Calculated properties

Crystal, Symmetry, Case, measured, Functional, Remark, Result
IrY2Si, No. 38, "(010) surface, 4.1-Å-thick slab", -, r2SCAN+D3(BJ)-ATM+SOC, -, mean density of states in a window of roughly ±0.2 eV centred on EF 0.976 states/eV per atom
WAl2O6, No. 162, "point defect Va_Al⁰, 27-atom simulation cell, with respect to the elemental phases", -, TM, -, defect formation energy 11.36 eV
L12 Pd3Fe, -, "point defect Al_Fe, site fraction 1/8", -, PBEsol+DMFT, -, largest screened d-shell local moment in the paramagnetic phase 3.016 μB; largest instantaneous d-shell magnetic moment 3.124 μB
Ga2Ag2GeO6, No. 12, -, -, GGA-PBEsol, doubtful, "relative permittivity εr (electronic contribution, averaged over directions) 4.465; orientationally averaged refractive index in the long-wavelength limit 2.113"
Au8Ni4Ca, No. 12, "point defect Cu_Au (14-fold site), site fraction 1/16", -, GGA-PBEsol, -, substitutional energy 0.26 eV
AuI, Cmme, "Te substituting for I, 1 in 16", -, r2SCAN+rVV10, doubtful: it includes the strain energy of another functional's geometry, substitutional energy 1.10 eV
Zr3Hf3CN3, No. 1, "point defect Hf_Zr⁰ (next to 2 C and 4 N), 30-atom simulation cell, with respect to the elemental phases", -, HSE, doubtful: it includes the strain energy of another functional's geometry, defect formation energy 0.15 eV
ZnCu2IrSc4, No. 166, "point defect Va_Sc⁰ (8-fold site), 32 atoms per supercell", -, r2SCAN+SOC, -, mean density of states in a window of roughly ±0.4 eV centred on EF 0.639 states/eV per atom
In5As4Sb, Cm, "neutral In vacancy (next to 4 As), 30-atom cell", -, vdW-DF-C09, -, calculated gap between the highest occupied and lowest unoccupied levels 0.000 eV
Ga4In2P5As, No. 156, "point defect Cd_Ga (site 2 of 4), site fraction 1/16", -, r2SCAN+rVV10, -, substitutional energy 1.36 eV
Zr3HfY3LaO14, No. 166, -, -, r²SCAN, -, calculated band-gap energy 3.73 eV
K2PdNiH6, P-3m1, -, -, GGA-PBEsol, without LO-TO splitting, ω_max(Γ) 1504 cm⁻¹
L12 Cu3Au, No. 221, "point defect Co_Cu, site fraction 1/24", -, GGA-PBEsol, -, substitutional energy 0.73 eV
HgPbBaO2Br2, No. 8, "(010) surface, 4.1-Å-thick slab", -, HSE, -, calculated Eg (direct) 4.304 eV
Nb3Au, Pm-3n, "Lu substituting for Nb, 1 in 24", -, HSE, -, substitutional energy -0.09 eV
wurtz-stannite Cu2MgSiS4, -, "point defect Ag_Cu, x_Ag = 25%", "undoped Cu2MgSiS4 (Pmn21): band gap 3.2 eV (powder, UV/Vis/NIR diffuse reflectance)", GGA-PBEsol, -, calculated largest energy gap near the Fermi level 1.632 eV; calculated gap between the highest occupied and lowest unoccupied levels 1.632 eV